DFT results

crystal & symmetry & case & functional & remark & theoretical band gap [eV] & experimental value \\
\hline
MgCdSSe & Pmm2 & +1% uniaxial strain along [010] & PBE+D3(BJ) & - & 1.67 & - \\
Co2NiAg & F-43m & at 10 GPa & GGA-PBE & - & 0.00 & - \\
3R-tungsten disulfide & R3m & - & GFN1-xTB (tight binding) & - & 1.83 & optical gap = 2.07 eV (3R) \\
Y2Sc2GaN5 & R3m & - & LDA & - & 0.30 & - \\
CdGeSTe & R3m & - & HSE06 & - & 0.61 & - \\
InGaS3 & C2/m & - & r²SCAN & - & 0.71 & InGaS3 (P61): band gap = 2.73 eV (imaging spectroscopic ellipsometry) \\
1T-tantalum diselenide & - & - & MS2 & - & 0.00 & TaSe2 (phase not stated): band gap = 0 eV (a metal, no gap) \\
GeSi2 & Cm & -2% uniaxial strain along [100] & HSE06@PBE & - & 0.74 & - \\
1T-SnSe2 & P-3m1 & -1% biaxial strain in the (0001) plane & GW (G0W0 from LDA) & - & 0.79 & unstrained SnSe2 (P-3m1): band gap = 1.2 eV (300 K, optical absorption) \\
ScTaO4 & P21 & - & LDA & - & 3.07 & - \\
Si3Ge3N8 & R3 & - & PBE0 & - & 5.41 & - \\
AlBN2 & P3m1 & - & HSE06@PBE & - & 4.93 & - \\
Ge3Si2C & Imm2 & - & GFN1-xTB (tight binding) & - & 0.00 & - \\
PbCaTi2O6 & P4/mmm & at 8 GPa & r²SCAN & - & 2.42 & - \\
In2BP3 & P3m1 & - & HSE06 & - & 0.53 & - \\
lead chloride (PbCl2) & - & two-dimensional (2D) nanosheet & HSE06@PBE & - & 3.96 & - \\
SnGe3Te4 & C2/m & +0.8% uniaxial strain along [001] & GGA-PBE & doubtful: the gap is so narrow that the bands may be crossed or inverted & 0.02 & - \\
TiTaO4 & Cmc21 & - & GGA-PBE & - & 0.00 & - \\
copper indium oxide (CuInO2) & P63/mmc & on the lattice of CuScO2 & HSE06 & - & 2.11 & - \\
Hf2ZrGeO8 & C222 & - & HSE03 & - & 5.43 & - \\
Cd4GeSiO8 & I-4 & on the lattice of Zn4GeSiO8 & HSE06 & - & 2.94 & - \\
InGa2Al2P5 & R3m & +1.5% biaxial strain in the (11-20) plane & SCAN & - & 1.37 & - \\
lead bromide (PbBr2) & - & two-dimensional (2D) nanosheet, +1.2% biaxial strain in its plane & GGA-PBEsol & - & 2.57 & - \\
Ba2SI2 & Ibam & - & HSE06@PBE & - & 3.69 & - \\
wurtzite aluminum antimonide & P63mc & - & r2SCAN+D3(BJ) & - & 1.33 & AlSb (cubic, F-43m): band gap = 1.62 eV (298 K) \\
GeSi3 & R3m & - & GW (G0W0 from PBE) & - & 1.02 & - \\
KBaI3 & R-3 & - & WC & - & 4.40 & - \\
1T-HfS2 & P-3m1 & - & HSEsol & - & 1.57 & band gap = 1.9 eV \\
LaSi2TaO8 & I-4m2 & - & GGA-PBEsol & - & 3.06 & - \\
ZnBi2Te4 & R-3m & on the lattice of MnBi2Te4 & LDA & - & 0.00 & - \\
Ruddlesden-Popper Sr2ZrO4 & I4/mmm & -2.4% uniaxial strain along [001], other dimensions held & LDA & - & 3.03 & - \\
ScAuH2F2 & R3m & at 3 GPa & vdW-DF-cx & - & 0.00 & - \\